First-principles data

HSE06 gives Ca2CrReO6 in P21/c a theoretical smallest valence-to-conduction band separation at the same k-point of 1.28 eV.

HSE06 gives monoclinic C6H10Cl4N2Pt in No. 14 a theoretical smallest valence-to-conduction band separation at the same k-point of 3.52 eV, a theoretical SOC-corrected band gap of 3.51 eV and a theoretical direct band gap with SOC of 3.53 eV.

HSE06 predicts that monoclinic BiInBa2O in No. 11 has a theoretical smallest valence-to-conduction band separation at the same k-point of 0.59 eV, a theoretical SOC-corrected band gap of 0.34 eV and a theoretical direct band gap with SOC of 0.42 eV.

HSE06 gives FeBPO4(OH)2 in P3221 a theoretical smallest valence-to-conduction band separation at the same k-point of 4.02 eV.

HSE06 gives orthorhombic ZnCuKF6 in No. 74 a theoretical smallest valence-to-conduction band separation at the same k-point of 2.71 eV.

GW (G0W0@r²SCAN) predicts that trigonal AlInMnF6 in No. 149 has a theoretical smallest valence-to-conduction band separation at the same k-point of 6.96 eV, a theoretical SOC-corrected band gap of 6.70 eV, a VBM splitting between the two spin channels of 0.39 eV, a CBM splitting between the two spin channels of 0.14 eV, a quasiparticle weight at the valence band maximum of 0.78 and a renormalisation factor Z at the conduction-band minimum of 0.85.

r²SCAN+rVV10 predicts that monoclinic C4H8Br2CuN2O4 in No. 15 has a theoretical smallest valence-to-conduction band separation at the same k-point of 1.37 eV.

r2SCAN gives RaTiSi2O7 in P-1 a theoretical smallest valence-to-conduction band separation at the same k-point of 4.51 eV and a theoretical SOC-corrected band gap of 4.42 eV.

HSE06 gives KGeVTe3 in P21/m a theoretical smallest valence-to-conduction band separation at the same k-point of 0.62 eV and a theoretical SOC-corrected band gap of 0.35 eV.

HSE06 predicts that orthorhombic HfCsCl5 in No. 71 has a theoretical smallest valence-to-conduction band separation at the same k-point of 4.77 eV, a theoretical SOC-corrected band gap of 4.49 eV and a theoretical direct band gap with SOC of 4.66 eV.

HSE06 predicts that calcioaravaipaite (AlPbCa2F9) has a theoretical smallest valence-to-conduction band separation at the same k-point of 7.43 eV, a theoretical SOC-corrected band gap of 6.74 eV and a theoretical direct band gap with SOC of 6.74 eV.

In the lab, NdOCl (P4/nmm) shows a band gap of 4.57 eV (nanostructure). HSE06 gives NdOCl in P4/nmm (remark: 4f levels left out) a theoretical smallest valence-to-conduction band separation at the same k-point of 6.06 eV.

HSE06 predicts that Li2In2Se3S in C2 has a theoretical smallest valence-to-conduction band separation at the same k-point of 2.71 eV and a theoretical SOC-corrected band gap of 2.64 eV.

HSE06 gives tetragonal Ru2Rb4OCl10 in No. 139 a theoretical smallest valence-to-conduction band separation at the same k-point of 1.61 eV and a theoretical SOC-corrected band gap of 1.55 eV.

HSE06 predicts that rhombohedral AuSbS2 in No. 166 has a theoretical smallest valence-to-conduction band separation at the same k-point of 2.34 eV, a theoretical SOC-corrected band gap of 0.88 eV and a theoretical direct band gap with SOC of 2.28 eV.

HSE06 gives monoclinic Pu2YK3S6 in No. 12 a theoretical smallest valence-to-conduction band separation at the same k-point of 2.69 eV.

r2SCAN gives orthorhombic Bi3PbO7 in No. 20 a theoretical smallest valence-to-conduction band separation at the same k-point of 0.34 eV and a theoretical SOC-corrected band gap of 0.23 eV.

HSE06 gives monoclinic NbLa2RbO6 in No. 12 a theoretical smallest valence-to-conduction band separation at the same k-point of 5.29 eV and a theoretical SOC-corrected band gap of 5.27 eV.

HSE06 predicts that SrIn2SnO6 in R-3 has a theoretical smallest valence-to-conduction band separation at the same k-point of 3.94 eV, a theoretical SOC-corrected band gap of 3.91 eV and a theoretical direct band gap with SOC of 3.94 eV.

HSE06 gives orthorhombic CoEr2BaO5 in No. 62 (remark: 4f levels left out) a theoretical smallest valence-to-conduction band separation at the same k-point of 3.89 eV.

HSE06 predicts that tetragonal Ta9Pb12O20F29 in No. 87 has a theoretical smallest valence-to-conduction band separation at the same k-point of 4.59 eV, a theoretical SOC-corrected band gap of 3.95 eV and a theoretical direct band gap with SOC of 4.49 eV.

HSE06 predicts that K2PtCl6-type ZrTl2Cl6 has a theoretical smallest valence-to-conduction band separation at the same k-point of 4.69 eV, a theoretical SOC-corrected band gap of 4.50 eV and a theoretical direct band gap with SOC of 4.66 eV.

HSE06 predicts that triclinic C15H15ClN2O3 in No. 2 has a theoretical smallest valence-to-conduction band separation at the same k-point of 3.97 eV and a theoretical SOC-corrected band gap of 3.84 eV.

HSE06 gives orthorhombic Ba3Pb2B3O9Cl in No. 20 a theoretical smallest valence-to-conduction band separation at the same k-point of 4.44 eV, a theoretical SOC-corrected band gap of 3.92 eV and a theoretical direct band gap with SOC of 3.95 eV.